Calculated properties

| formula | space group | system | experimental value | functional | remark | result |
|---|---|---|---|---|---|---|
| rhombohedral CsSmS2 | R-3m, No. 166 | hole transport | - | r2SCAN + SOC | - | Seebeck coefficient at 300 K (doping 1e+18 per cm³) 528 μV/K; Seebeck coefficient at 300 K (doping 1e+19 per cm³) 334 μV/K; Seebeck coefficient at 300 K (doping 1e+20 per cm³) 170 μV/K; Seebeck coefficient at 300 K (doping 1e+21 per cm³) 82 μV/K |
| ScAl3N4 | Cm | - | - | r2SCAN | signs depend on the cell's orientation | piezoelectric strain coefficient (d11) -6.1 pC/N; piezoelectric strain coefficient (d12) 2.9 pC/N; piezoelectric strain coefficient (d13) 0.9 pC/N; piezoelectric strain coefficient (d15) -14.8 pC/N; piezoelectric strain coefficient (d24) 3.8 pC/N; piezoelectric strain coefficient (d26) 1.5 pC/N |
| tetragonal ordered Mg0.875Cd0.0625Zn0.0625O | P4/mmm, No. 123 | 300 K | - | r2SCAN | - | cubic forces at classical thermal displacements percent of harmonic 12; four phonon percent of heat carrying phonons scattering 5 |
| tetragonal CuCd2InS4 | I-42m, No. 121 | - | - | r2SCAN | - | nearest neighbours (Cu–S) 2.32 Å; nearest neighbours (In–S) 2.49 Å; nearest neighbours (Cd–S) 2.54 Å |
| trigonal Sr2LaFe3O9 | P-3m1, No. 164 | - | - | r2SCAN+U | has imaginary modes; may be too low, without LO-TO splitting | highest phonon frequency 730 cm-1 |
| D1a MoNi4 | - | - | resistivity 48 μΩ cm (298 K) | r2SCAN | - | phonon-limited resistivity at 300 K 33 μΩ cm |
| triclinic AlPSeS3 | P1, No. 1 | 600 K | - | r2SCAN | - | frequency below which heat is carried (50%) 47 cm-1; frequency below which heat is carried (90%) 136 cm-1 |
| pyrochlore yttrium hafnate | - | - | - | HSE06 | - | electronic permittivity 3.97; refractive index 1.99; birefringence 0.000; reflectance below the gap 0.110; electronic polarisability 17.0 Å³ per formula unit |
| BaSiS3 | C2/c | at 600 K | - | r2SCAN+rVV10 | - | lattice thermal conductivity 0.66 W/(m K); isotopically pure lattice thermal conductivity 0.67 W/(m K); lattice thermal conductivity in 100 nm grains 0.54 W/(m K); lattice thermal diffusivity 0.49 mm²/s; isochoric heat capacity 1.37 MJ/(m³ K); heat capacity weighted anharmonic linewidth percent of frequency 7.9 |
| CdAl4As4S | R3m | - | - | r2SCAN | - | strongest infrared line 357 cm-1; strongest infrared line's intensity 1964 km/mol; total infrared intensity 3593 km/mol; highest polar longitudinal frequency 473 cm-1 |
| anatase HfO2 | I41/amd | - | - | r2SCAN | - | vibrational free energy (50 K) 66 meV/atom; vibrational free energy (100 K) 64 meV/atom; vibrational free energy (200 K) 55 meV/atom; vibrational free energy (298 K) 37 meV/atom; vibrational free energy (600 K) -52 meV/atom; vibrational free energy (1000 K) -225 meV/atom |
| tetragonal lithium carbodiimide (Li2CN2) | I4/mmm, No. 139 | conduction electrons | - | r2SCAN + SOC | - | highest power factor over relaxation time (300 K) 5.9 ×10¹⁰ W/(m K² s); highest power factor over relaxation time (600 K) 19 ×10¹⁰ W/(m K² s); highest power factor over relaxation time (900 K) 33 ×10¹⁰ W/(m K² s) |
| orthorhombic Dy2OS2 | Pnma, No. 62 | 300 K | - | r2SCAN | - | frequency below which heat is carried (50%) 42 cm-1; frequency below which heat is carried (90%) 126 cm-1 |
| BaLa2Cr2TiO9 | Cmmm | - | - | r2SCAN+U and HSE06 | - | highest polar longitudinal frequency 756 cm-1 |
| tetragonal Al2TeO6 | P42/mnm, No. 136 | 600 K | - | r2SCAN | - | lattice thermal conductivity within one 100 nm grain (a) 9.2 W/(m K); lattice thermal conductivity within one 100 nm grain (b) 9.2 W/(m K); lattice thermal conductivity within one 100 nm grain (c) 10 W/(m K) |
| orthorhombic K2SiP2 | Ibam, No. 72 | - | - | r2SCAN and r2SCAN+rVV10 | - | static dielectric constant 9 |